Calculated properties

VK4P2S9 [Pna2_1]; r2SCAN+rVV10; magnetisation: 0.028 T
rocksalt ytterbium(II) telluride; HSE06 hybrid DFT; computed least direct gap: 1.40 eV; computed band gap with spin-orbit coupling: 0.61 eV; computed least direct gap with spin-orbit coupling: 0.82 eV; vs observed: band gap 1.75 eV (upper end of a quoted experimental range)
Fe3Mo4 [P6/mmm]; r2SCAN meta-GGA; largest spin moment within a sphere: 2.38 μB
Ga8Au3Y3 [C2/m]; r2SCAN meta-GGA; unscreened plasma energy of free electrons: 3.64 eV; least unscreened plasma energy over polarisations: 2.81 eV; lowest plasmon: 13.90 eV; plasmonic quality −ε1/ε2 at 633 nm: 0.11; sunlight absorbed by an opaque piece: 37 %; daylight through a 10 nm film: 18 %